DFT results

We ran DFT-PBE on the (010) surface of LiInSe2 (space group Pna21) (12.8 Å film) and found that its theoretical minimum direct band gap is 1.790 eV. When bulk LiInSe2 (Pna21) is measured, the band gap is 2.83 eV (298 K).

When W$_{2}$Ni(0 0 1) (space group I4/mmm) (8.3 Å thick film) is calculated with RPBE, the surface energy per unit area is 3.02 J m⁻².

When the (100) surface of KAlF4 (space group I-4m2) (11.0 Å film) is calculated with PW91, the CBM depth below vacuum is 2.67 eV.

We ran DFT (r2SCAN) on Sn$_{2}$GeSi$_{3}$N$_{8}$ (space group Pm) and found that its a-axis length is 7.885 Å, its b-axis length is 3.097 Å and its unit-cell edge length c is 7.951 Å.

We ran DFT-PBEsol on Heusler MnNi$_{2}$Sb(1 1 0) (space group Fm$\bar{3}$m) (6.3 Å thick film) and found that its net magnetization is 1.06 μB/atom.

When baddeleyite-type TaNO is calculated with SevenNet-0 (machine-learned potential), the atomic volume is 10.9 Å³/atom. Measurements on it find a volume of 10.66 Å³/atom (diffraction).

When a (0001) film of Co (about 10 Å thick, with Cu for the outermost Co) is calculated with DFT-PBE, the net magnetization is 0.99 μB/atom.

We ran DFT-PBE on the (111) surface of L12 Pt3Mn (space group Pm-3m) (4.5 Å film) and found that its E$_{vac}$ − E$_{F}$ is 5.18 eV.

When SrPbZrTiO$_{6}$ (space group Pmm2) is calculated with MACE-MPA-0 (machine-learned potential) (remark: doubtful: the cell and its end members may not have kept one structure), the enthalpy of mixing ΔH$_{mix}$ from the P4mm end members Pb$_{2}$ZrTiO$_{6}$ and Sr$_{2}$ZrTiO$_{6}$ is -2.175 meV/atom.

When S$_{\mathrm{N}}$ (next to 3 Al and 3 Nb) in Nb$_{2}$AlN$_{3}$ (space group C2/m) (sublattice concentration 1/18) is calculated with DFT (r2SCAN), the D(E) averaged from about 0.4 eV below to about 0.4 eV above E$_{F}$ is 0.291 states/eV per atom.

We ran DFT-PBE on Cu$_{\mathrm{Ga}}^{0}$ in theta-CuGa$_{2}$ (copper-rich, 24 atoms/cell) (remark: doubtful: it includes the strain energy of another functional's geometry) and found that its E$_{f}$ is -0.04 eV.

When RbAgHfTe$_{3}$(0 1 0) (space group P2$_{1}$/m) (12.5 Å thick film) is calculated with hybrid DFT (HSE06), the theoretical electronic band gap is 1.62 eV.